Calculated properties

Task: estimate the r²SCAN result for spinel Si3N4 (+1.6% [001] uniaxial strain).
Answer: energy relative to the unstrained cell 2.916 meV/atom and uniaxial stress, positive in tension 7.235 GPa

Task: estimate the HISS result for rhombohedral TaSe2 (R-3m) (ε_biax = +1% in the (0001) plane).
Answer: computed band gap 0.00 eV
In experiments on unstrained TaSe2 (P63/mmc), the band gap is 0 eV (a metal, no gap).

Task: estimate the r²SCAN result for tetragonal Rb2PtH4 (I4/mmm).
Answer: formation energy -0.48 eV/atom

Task: estimate the PBEsol result for trigonal TaRe2MoP4 (P3m1).
Answer: bulk modulus 245 GPa

Task: estimate the HSE06 result for beta-cristobalite SiO2 (I-42d) (ε_biax = +0.8% in the (001) plane).
Answer: volume 15.7 Å³/atom
When unstrained SiO2 (P3221) is measured, the volume is 12.57 Å³/atom (diffraction).

Q: What does MACE-MPA-0 (machine-learned potential) give for tetragonal Ca3SbBr2Cl (P4/mmm)?
A: The transverse speed of sound in a polycrystal is 2.597 km/s and the elastic Debye temperature is 269.1 K.

Q: What does SevenNet-l3i5 (machine-learned potential) give for rhombohedral Nb2B (R3m)?
A: The lowest optical phonon at the zone centre (negative if imaginary) is 46.81 cm⁻¹.

Task: estimate the PBEsol result for Sc4Nb4SnGe3 (I4mm).
Answer: formation energy -0.63 eV/atom

Task: estimate the r²SCAN result for tetragonal MgLa2SiO6 (I4/m) (ε_biax = +2.4% in the (001) plane).
Answer: volume 11.4 Å³/atom

Q: What does SCAN give for tetragonal Ba2AuInO4 (P4/mmm) (remark: doubtful)?
A: The hole mass (harmonic mean over directions) is 0.635 m_e.

Q: What does MACE-MPA-0+D3(BJ) (machine-learned potential) give for alpha-N (Pa-3) (remark: without LO-TO splitting)?
A: The highest zone-center phonon is 2418 cm-1.
In the lab, N (Pa-3) shows a highest zone-centre phonon of 2328 cm⁻¹ (Raman).

Task: estimate the HSE06 result for trigonal TlGa3Al2As6 (P3m1) (at the lattice parameters of TlGa3Al2P6).
Answer: computed smallest direct gap 0.908 eV

Task: estimate the HSE06 result for tetragonal Rb2Ba2BiSb (P-4m2) (at the lattice parameters of K2Ba2BiSb).
Answer: lowest optical phonon at the zone centre (negative if imaginary) 26.14 cm⁻¹

Q: What does r²SCAN give for trigonal AuPbAs (P3m1) (remark: doubtful)?
A: The mean Fermi velocity is 9.853 10⁵ m/s.

Q: What does LDA give for orthorhombic HfTi2N2 (Immm)?
A: The formation energy is -2.11 eV/atom.

Q: What does PET-OMAD-S (machine-learned potential) give for rhombohedral In4Ga3Sb3As4 (R3m)?
A: The formation energy is -0.13 eV/atom.

Task: estimate the WC result for orthorhombic ordered PbGe0.5Si3.5 (Imm2).
Answer: density of states within about 0.2 eV of the Fermi level 0.084 states/eV per atom

Q: What does r2SCAN+D3(BJ) give for trigonal VTaCSe2 (P3m1) (ε_biax = -0.75% in the (11-20) plane) (remark: without LO-TO splitting)?
A: The highest zone-center phonon is 600 cm-1.

Task: estimate the PBEsol result for Mg2Si (Fm-3m) (at 3 GPa).
Answer: volume 20.1 Å³/atom
In experiments on Mg2Si (Fm-3m) at ambient pressure, the volume is 21.22 Å³/atom (diffraction).

Q: What does PBEsol give for Sc2S3 (Pnma) (remark: doubtful: the gap is so narrow that the bands may be crossed or inverted)?
A: The computed smallest direct gap is 0.152 eV.
Measurements on Sc2S3 (Fddd) find a band gap of 2.53 eV (powder, diffuse reflection spectroscopy).

Q: What does SOGGA give for rhombohedral CaPtCu2 (R3m)?
A: The density of states within about 0.2 eV of the Fermi level is 0.371 states/eV per atom and the mean Fermi velocity is 6.380 10⁵ m/s.

Task: estimate the PBEsol result for tetragonal HfW3 (P4/mmm) (at the lattice parameters of HfNb3).
Answer: computed band gap 0.00 eV

Task: estimate the HSE06 result for rhombohedral HgZrF6 (R-3).
Answer: computed smallest direct gap 6.485 eV

Task: estimate the LDA result for monoclinic ordered LiBa0.25Sr0.75P (C2/m).
Answer: bulk modulus 50 GPa

Q: What does r²SCAN give for rhombohedral Na2CaGeCl6 (R3)?
A: The volume is 25.7 Å³/atom.

Task: estimate the PBE0+SOC result for tetragonal HgPbS2 (P-4m2) (1 GPa).
Answer: computed smallest direct gap 2.186 eV

Q: What does PBEsol+DMFT give for TaNb2Au6 (R-3m) (at 2 GPa)?
A: The largest lasting moment of a d shell in the paramagnet is 0.098 μB, the largest instantaneous moment of a d shell is 1.762 μB and the mass enhancement of the quasiparticles is 1.079.

Task: estimate the PBEsol+D3 result for trigonal SrMgO2 (P3121).
Answer: electron effective mass 0.37 m_e

Q: What does PBEsol give for tetragonal WNiIrRh (I-4m2)?
A: The bulk modulus is 323 GPa.

Q: What does HSE06 give for LaWF6 (Fm-3m)?
A: The volume is 20.8 Å³/atom.

Task: estimate the r²SCAN result for cubic CuSn2 (Fm-3m) (at the lattice parameters of PdSn2).
Answer: mean distance to the nearest neighbour 2.806 Å and mean distance from the Cu site to its 8 nearest neighbours 2.806 Å

Task: estimate the r²SCAN result for rhombohedral SrPdZn2 (R3m).
Answer: resistivity from phonons at 300 K (in the basal plane) 13.68 μΩ cm, resistivity from phonons at 300 K (along c) 53.60 μΩ cm, electron-phonon coupling constant λ 0.511 and electrons' mean free path at 300 K 7.280 nm